First-principles data

r²SCAN run on Ga7 N4 P2 Sb1 (space group #160) finished: density = 5.320 g cm⁻³, average distance from each atom to its closest neighbor = 2.083 Å, a = 3.349 Å, lattice constant c = 70.16 Å, average distance from the N site to its 4 nearest neighbors = 2.010 Å
SevenNet-l3i5 (machine-learned potential) run on BaNiPb2 (space group Cmcm) finished: mean atomic volume = 29.5 Å^3/atom
r²SCAN run on tetragonal Mo5Si3 (space group I4/mcm), -0.75% uniaxial strain along [110] finished: mean atomic volume = 14.2 Å^3/atom [measured: unstrained Mo5Si3 (I4/mcm): volume 14.17 Å³/atom (diffraction)]
RS-DDH run on wurtzite-derived Mg2PN3, +1.5% uniaxial strain along [001], other dimensions held finished: calculated bandgap energy = 5.65 eV [measured: unstrained Mg2PN3 (Cmc21): band gap 5.0 eV (powder, diffuse reflectance)]
r²SCAN run on Al1 Mo5 Nb4 (space group #123) finished: density = 8.857 g cm⁻³, average distance from each atom to its closest neighbor = 2.765 Å, a = 3.271 Å, lattice constant c = 15.39 Å, average distance from the Al site to its 8 nearest neighbors = 2.671 Å
r2SCAN-L run on Ag1 Cu3 S2 (space group #166), on the lattice of NaCu3S2 finished: calculated bandgap energy = 0.00 eV
GGA-PBEsol run on K3Rb3H4Br2 (space group C2) finished: bulk elastic modulus = 13 GPa
GGA-PBEsol run on La4 Li1 Pd3 (space group #25), on the lattice of La4Au3Li finished: N(E) within ~0.2 eV of EF = 0.947 states/eV per atom
HSE run on Ba1 Ge1 O8 V2 (space group #164) finished: calculated minimum vertical band gap = 4.755 eV
HSE12 run on S1 Se7 Sn3 Ti1 (space group #156), at 4 GPa finished: calculated minimum vertical band gap = 1.200 eV
PBEsol+D3 run on Cd3 Se4 Zn1 (space group #215) finished: hole eff. mass (directional harmonic avg.) = 0.147 m_e
HISS run on BaSrO2 (space group P4/mmm) finished: calculated minimum vertical band gap = 4.195 eV, isotropic shear modulus μ (Hill approximation) = 48.40 GPa, modulus of elasticity (Hill average) = 122.7 GPa, elastic constant C11 = 150.9 GPa, elastic constant C12 = 59.74 GPa, elastic constant C13 = 52.85 GPa
GGA-PBEsol run on Al1 Co5 (space group #38), no spin finished: mean atomic volume = 10.4 Å^3/atom
HSE run on LiGaSnSe4 (space group C2) finished: a = 8.353 Å, b-axis length = 10.79 Å, lattice constant c = 5.906 Å, density = 4.511 g cm⁻³, average distance from each atom to its closest neighbor = 2.460 Å
TASK run on In1 Si1 Te3, two-dimensional crystal, +3% biaxial strain in its plane finished: effective mass of electrons = 0.38 m_e
HSE run on NbMnIrAl (space group F-43m) finished: heat of formation = -0.41 eV per atom